PBE gives Cd$_2$HgTe$_3$ (space group I$\bar{4}$m2) (remark: without LO-TO splitting) a highest zone-center phonon frequency of 152 cm-1.
PET-OMat-S (machine-learned potential) predicts that ErNb (space group P-6m2) (remark: without LO-TO splitting) has a highest zone-center phonon frequency of 137 cm-1.
PET-OMat-S+D3(BJ) (machine-learned potential) predicts that In5PAs4 (space group Cm) (remark: without LO-TO splitting) has a highest zone-center phonon frequency of 305 cm-1.
SevenNet-0 (machine-learned potential) predicts that SrHfRu$_6$Si$_4$ (space group P6/mmm) (remark: without LO-TO splitting) has a highest zone-center phonon frequency of 471 cm-1.
MACE-MPA-0 (machine-learned potential) predicts that tetragonal tungsten silicide (-2.4% biaxial strain in the (001) plane, other dimensions held) (remark: without LO-TO splitting) has a highest zone-center phonon frequency of 438 cm-1. When WSi2 (I4/mmm) is measured, the highest zone-centre phonon is 450 cm⁻¹ (film, Raman scattering).
PET-OMat-S (machine-learned potential) gives AgNiAsBr (space group R3m) (remark: without LO-TO splitting) a highest zone-center phonon frequency of 218 cm-1.
PET-OMat-S (machine-learned potential) predicts that ScInN$_2$ (space group R$\bar{3}$m) (-1.2% biaxial strain in the (0001) plane) (remark: without LO-TO splitting) has a highest zone-center phonon frequency of 558 cm-1.
SevenNet-l3i5 (machine-learned potential) predicts that GeSi$_3$O$_8$ (space group C2) (at 16 GPa) (remark: without LO-TO splitting) has a highest zone-center phonon frequency of 1099 cm-1.
MACE-MPA-0 (machine-learned potential) gives Y$_2$BiNbO$_7$ (space group Imma) (remark: without LO-TO splitting) a highest zone-center phonon frequency of 911 cm-1.
r2SCAN+rVV10 predicts that MgZnHf$_2$O$_6$ (space group R3) (remark: without LO-TO splitting) has a highest zone-center phonon frequency of 677 cm-1.
PBEsol predicts that KLaTiO$_4$ (space group P4/nmm) (at 2.5 GPa) (remark: without LO-TO splitting) has a highest zone-center phonon frequency of 875 cm-1.
Stillinger-Weber (force field) predicts that Hg$_6$S$_3$Se$_2$Te (space group P3m1) (remark: without LO-TO splitting) has a highest zone-center phonon frequency of 338 cm-1.
PET-MAD-S 1.6 (machine-learned potential) predicts that CuSbN2 (space group I-42d) (remark: without LO-TO splitting) has a highest zone-center phonon frequency of 639 cm-1.
PET-OMat-S (machine-learned potential) gives Hf$_4$Mo$_2$BN (space group P$\bar{3}$m1) (remark: without LO-TO splitting) a highest zone-center phonon frequency of 575 cm-1.
PET-OMAD-S (machine-learned potential) gives Au$_3$Ag$_3$Sn$_2$ (space group Pmm2) (remark: without LO-TO splitting) a highest zone-center phonon frequency of 176 cm-1.
MACE-MPA-0 (machine-learned potential) predicts that Ag3Cu3Sn2 (space group P-6m2) (remark: without LO-TO splitting) has a highest zone-center phonon frequency of 163 cm-1.
PBEsol predicts that Cu$_3$Ga (space group Pm$\bar{3}$m) (on the lattice of Ni3Ga) (remark: without LO-TO splitting) has a highest zone-center phonon frequency of 287 cm-1.
PET-MAD-S 1.6+D3(BJ) (machine-learned potential) gives NaLiSe (space group P4/nmm) (remark: without LO-TO splitting) a highest zone-center phonon frequency of 377 cm-1.
MACE-MPA-0 (machine-learned potential) predicts that Sc$_2$LaAlO$_6$ (space group R3) (remark: without LO-TO splitting) has a highest zone-center phonon frequency of 653 cm-1.
PBE gives half-Heusler YNiBi (space group F$\bar{4}$3m) (remark: without LO-TO splitting) a highest zone-center phonon frequency of 176 cm-1.
PBE+D3(BJ) predicts that 1T-stannic sulfide (remark: without LO-TO splitting) has a highest zone-center phonon frequency of 331 cm-1. Experiment gives it a highest zone-centre phonon of 339 cm⁻¹ (single crystal, room-temperature far-infrared reflectivity).
PBE gives AuAgCu$_2$ (space group P4/mmm) (remark: doubtful: it relaxed to a cell whose proportions differ from the given one's by over 8%; without LO-TO splitting) a highest zone-center phonon frequency of 214 cm-1.
MACE-MPA-0 (machine-learned potential) gives WCo$_3$GeSi$_3$ (space group R3) (remark: without LO-TO splitting) a highest zone-center phonon frequency of 380 cm-1.
LDA predicts that CdPbTe2 (space group P3m1) (remark: without LO-TO splitting) has a highest zone-center phonon frequency of 156 cm-1.
SevenNet-l3i5 (machine-learned potential) predicts that Ge$_2$CO$_6$ (space group C222) (remark: without LO-TO splitting) has a highest zone-center phonon frequency of 1094 cm-1.
optB88-vdW predicts that In$_2$AlPSb$_2$ (space group I$\bar{4}$m2) (remark: without LO-TO splitting) has a highest zone-center phonon frequency of 315 cm-1.
PBE gives HCdOBr (space group P63mc) (on the lattice of HCdOCl) (remark: without LO-TO splitting) a highest zone-center phonon frequency of 3605 cm-1.
MACE-MPA-0 (machine-learned potential) predicts that CoAg (space group P4/nmm) (remark: without LO-TO splitting) has a highest zone-center phonon frequency of 216 cm-1.
MACE-MPA-0 (machine-learned potential) predicts that Ga2BAs3 (space group Imm2) (-3% biaxial strain in the (010) plane, other dimensions held) (remark: without LO-TO splitting) has a highest zone-center phonon frequency of 419 cm-1.
PET-OMAD-S (machine-learned potential) predicts that θ-Al2O3 (space group C2/m) (remark: without LO-TO splitting) has a highest zone-center phonon frequency of 812 cm-1. In the lab, Al2O3 (corundum, R-3c) shows a highest zone-centre phonon of 751 cm⁻¹ (ceramic, Raman backscattering).
PBEsol gives NiTiSb (space group F$\bar{4}$3m) (remark: without LO-TO splitting) a highest zone-center phonon frequency of 228 cm-1.
SevenNet-0 (machine-learned potential) predicts that Ta2NbN3 (space group Amm2) (remark: without LO-TO splitting) has a highest zone-center phonon frequency of 571 cm-1.